1. Fe1 Ni2 (space group Cmmm): DFT (PBE) unit-cell edge length a 3.535 Å, b-axis length 10.67 Å, c-axis length 3.558 Å, crystallographic density D<sub>x</sub> 8.576 g cm⁻³, ⟨d<sub>NN</sub>⟩ 2.500 Å, min. Fe–1NN distance 2.497 Å; vs lab value: Fe1 Ni2 (awaruite, Pm-3m): density 8.1 g/cm³ (natural mineral, specific gravity, minor Co, S and SiO2)
2. silver (Ag): DFT (PBEsol) D(E) averaged from about 0.2 eV below to about 0.2 eV above E<sub>F</sub> 0.263 states/eV per atom, mean Fermi speed 14.21 10⁵ m/s, melting temperature T<sub>m</sub> 1208 K; vs lab value: melting point 960 °C (fcc)
3. TiFe (space group Pm-3m): EAM (force field) cell volume per atom 14.1 A^3/atom; vs lab value: volume 13.18 Å³/atom (diffraction)
4. face-centered tetragonal indium: PBE+D3(BJ) cell volume per atom 26.6 A^3/atom; vs lab value: volume 25.49 Å³/atom (diffraction)
5. CsMgBiH6 (space group P3m1): r2SCAN meta-GGA cell volume per atom 19.9 A^3/atom
6. Ti1 V2 (space group Fd-3m), [111] axis strained uniaxially by -1.5%: DFT (PBEsol) D(E) averaged from about 0.2 eV below to about 0.2 eV above E<sub>F</sub> 2.548 states/eV per atom, total energy per atom referenced to zero strain -0.298 meV/atom, uniaxial stress (tension positive) 0.265 GPa
7. TaRuCN (space group P-6): r2SCAN meta-GGA calculated band gap 0.00 eV
8. aluminum arsenide (AlAs): r2SCAN meta-GGA cell volume per atom 22.9 A^3/atom; vs lab value: volume 22.67 Å³/atom (diffraction)
9. palladium oxide (PdO) (space group P4<sub>2</sub>/mmc), using the NiO cell parameters: DFT (PBEsol) (remark: without LO-TO splitting) highest phonon wavenumber at q = 0 (without LO–TO splitting) 910 cm⁻¹
10. Fe2 Mo2 Nb1 Sc1 (space group Imm2), [010] axis strained uniaxially by +0.5%: PW91 cell volume per atom 15.4 A^3/atom
11. In1 O6 Sc3 (space group R3): PW91 calculated direct band gap 3.841 eV
12. As1 Mg3 P1 (space group Pmm2), (001) plane strained biaxially by +2%: DFT (PBEsol) unit-cell edge length a 4.316 Å, b-axis length 4.421 Å, c-axis length 6.130 Å, crystallographic density D<sub>x</sub> 2.539 g cm⁻³, ⟨d<sub>NN</sub>⟩ 2.631 Å, min. P–1NN distance 2.606 Å
13. P-gold(I) bromide: PBE+D3(BJ) calculated band gap 1.52 eV
14. O8 Ru3 W1 (space group Pmmm): r2SCAN meta-GGA unit-cell edge length a 3.070 Å, b-axis length 6.442 Å, c-axis length 6.506 Å, crystallographic density D<sub>x</sub> 7.938 g cm⁻³, ⟨d<sub>NN</sub>⟩ 1.954 Å, min. Ru–1NN distance 1.960 Å
15. gold(III) selenide (Au<sub>2</sub>Se<sub>3</sub>) (space group Fdd2): DFT (PBEsol) cell volume per atom 22.7 A^3/atom
16. FeNiB2 (space group Pmc21), +1.6% uniaxial strain along [010], other dimensions held: DFT-LDA (remark: doubtful) D(E) averaged from about 0.2 eV below to about 0.2 eV above E<sub>F</sub> 0.245 states/eV per atom
17. hexagonal BaTiO3 (space group P63/mmc): DFT (PBEsol) average ε<sub>∞</sub> 6.100, polarization-averaged long-wavelength refractive index 2.470; vs lab value: refractive index 2.2 (hexagonal, mean index); BaTiO3 (P4mm): electronic permittivity 5.76 (square of refractive index)
18. Br1 Cl1 P2 Zr2, nanosheet, ε<sub>biax</sub> = +1% in plane: HSE06 hybrid DFT (remark: doubtful: the step to a band edge, which was taken from another method's bands, may not hold here) calculated band gap 0.81 eV
19. Pb5Ge7 (space group P3): DFT-LDA elastic modulus C<sub>33</sub> 104.2 GPa, elastic modulus C<sub>44</sub> 23.72 GPa
20. Co1 O2 Zn1 (space group P-4m2): DFT (PBEsol) cell volume per atom 11.4 A^3/atom
21. BaSrMg4 (space group P63mc): PET-OMat-S (machine-learned potential) cell volume per atom 32.4 A^3/atom
22. Ca1 Fe1 O6 Pb1 Sr1 (space group F-43m): MS2 (remark: doubtful) D(E) averaged from about 0.2 eV below to about 0.2 eV above E<sub>F</sub> 0.101 states/eV per atom, spin polarization P close to the Fermi level -15.65 %
23. Al8 As4 N1 Sb3 (space group P3m1): DFT (PBEsol) D(E) averaged from about 0.4 eV below to about 0.4 eV above E<sub>F</sub> 0.086 states/eV per atom
24. Ge2 Pb1 Si1 (space group P-4m2), using the SnSiGe<sub>2</sub> cell parameters: PET-OMAD-S (machine-learned potential) incompressibility 67 GPa